Computed values

(100) ordered In<sub>0.5</sub>Ga<sub>0.5</sub>Sb surface (space group Pmn2<sub>1</sub>), 4.4 Å film by HSE06+D3(BJ) -> electron affinity 3.51 eV
InSe (space group R3m), sheet, 2 layers by optB86b-vdW -> electron affinity 4.77 eV; vs observed: InSe (layered, R3m): electron affinity = 4.45 eV (few layers)
(110) zinc-blende GaN surface (space group F-43m), 7.9 Å film by HSE06@PBE -> electron affinity 3.86 eV; vs observed: GaN (P63mc): electron affinity = 4.1 eV (n-type)
NbInP<sub>2</sub>Br<sub>2</sub> (space group Pm), isolated sheet, 1 layer by HSE06@PBE -> electron affinity 5.15 eV
ordered Sn<sub>0.5</sub>Ge<sub>0.5</sub>Se<sub>2</sub> (space group C2/m), isolated sheet, 1 layer by PBE+D3 -> electron affinity 5.38 eV
(110) B2 RbBr surface, 8.6 Å film by PBE+D4 -> electron affinity 1.52 eV
GeBi<sub>2</sub>Te<sub>4</sub> (space group R-3m), isolated sheet, 1 layer by vdW-DF-cx -> electron affinity 4.39 eV
(010) monoclinic Ga<sub>2</sub>S<sub>3</sub> surface (space group Cc), 9.6 Å film by LDA -> electron affinity 4.43 eV
(010) Al<sub>2</sub>GaInSb<sub>4</sub> surface (space group Cm), 4.4 Å film by r2SCAN -> electron affinity 3.71 eV
beta-H<sub>2</sub>CdO<sub>2</sub>, isolated sheet, 2 layers by r2SCAN -> electron affinity 1.96 eV
ordered GaTe<sub>0.5</sub>Se<sub>0.5</sub> (space group R3m), isolated sheet, 4 layers by LDA (remark: doubtful) -> electron affinity 4.24 eV
MgCdZnO3 (space group P3m1), (11-20) surface, 6.3 Å film by PBE -> electron affinity 4.17 eV
(110) thortveitite-type In<sub>2</sub>Ge<sub>2</sub>O<sub>7</sub> surface, 15.7 Å film by PBE0@PBE -> electron affinity 5.05 eV
(11-20) Li<sub>3</sub>As surface (space group P6/mmm), 4.5 Å film by PBE -> electron affinity 2.30 eV
ReMo<sub>2</sub>VS<sub>8</sub>, isolated sheet by PBE+SOC -> electron affinity 4.46 eV
(110) zinc-blende ZnS surface, 15.4 Å film by PBE -> electron affinity 3.85 eV; vs observed: electron affinity = 3.8 eV ((110) face, photoemission ionisation energy minus band gap)